{"compound": "Nb₃Te₂", "space_group": "I4/mmm", "system": "ε_biax = +2% in the (001) plane", "method": "rVV10", "V/N [Å^3/atom]": 24.0}
{"compound": "GaIrMg", "space_group": "I4mm", "system": "ε_biax = +2% in the (001) plane", "method": "DFT (LDA)", "V/N [Å^3/atom]": 14.8}
{"compound": "NbS", "space_group": "P6₃/mmc", "system": "input structure: wurtzite (B4)", "experiment": "volume = 15.42 Å³/atom (diffraction)", "method": "GAM", "V/N [Å^3/atom]": 18.9}
{"compound": "rhombohedral WS₂", "system": "[112̄0] axis strained uniaxially by +3.6%", "experiment": "unstrained WS2 (R3m): volume = 17.74 Å³/atom (diffraction)", "method": "r²SCAN+D3(BJ)", "V/N [Å^3/atom]": 18.3}
{"compound": "HfSn2GeO8", "space_group": "Cmm2", "method": "DFT-PBEsol", "V/N [Å^3/atom]": 11.5}
{"compound": "CuTa", "space_group": "Pmmn", "method": "DFT-r2SCAN", "V/N [Å^3/atom]": 15.0}
{"compound": "Zn₂ZrSi", "space_group": "P4/mmm", "method": "r²SCAN+D3(BJ)-ATM", "V/N [Å^3/atom]": 15.6}
{"compound": "MgBa₂S₂Br₂", "space_group": "I4/mmm", "system": "ε_biax = -2% in the (100) plane", "method": "DFT-r2SCAN", "V/N [Å^3/atom]": 28.6}